Fe₆₄Si₆₃Sb (Pm-3m, cubic), NM calculation by r2SCAN -> formation energy per atom -0.2 eV per atom
CaLa8Sc7O24 (P-1) by PBEsol -> formation energy per atom -3.5 eV per atom
Mg₂NbN₃ (Cmcm, orthorhombic) by HSE06+D3 -> formation energy per atom -1.2 eV per atom
Be₁₅FeS₁₆ (I-43m, cubic) by r2SCAN -> formation energy per atom -1.2 eV per atom
InGa₇(BF₄)₈ (I-42m, tetragonal) by r2SCAN -> formation energy per atom -2.6 eV per atom
Hf9W4B (P63/mmc) by r2SCAN -> formation energy per atom -0.2 eV per atom
InAlO₃ (C2/m, monoclinic) by HSE06 -> formation energy per atom -2.4 eV per atom
Sc₂Hf₃N₄ (C2/m, monoclinic) by r2SCAN -> formation energy per atom -1.8 eV per atom
MoPt2-type VPt₂ by r2SCAN -> formation energy per atom -0.6 eV per atom; vs expt.: formation enthalpy -111.6 kJ/mol (direct synthesis calorimetry at 1473 K)
Rb2NaInBr6 (Fm-3m) by r2SCAN+rVV10 -> formation energy per atom -1.6 eV per atom
TaRhSn (F-43m) by r2SCAN+rVV10 -> formation energy per atom -0.5 eV per atom
BaAgInSn₂ (I4mm, tetragonal) by r2SCAN+rVV10 -> formation energy per atom -0.5 eV per atom
MoSi2-type Ti2Zn (I4/mmm) by r2SCAN+rVV10 -> formation energy per atom -0.2 eV per atom
BiSb3Se6 (P21/m) by r2SCAN -> formation energy per atom -0.3 eV per atom
L21 Pd₂HfAl by r2SCAN -> formation energy per atom -0.8 eV per atom
MgIn₂GeN₄ (Pc, monoclinic) by r2SCAN -> formation energy per atom -0.4 eV per atom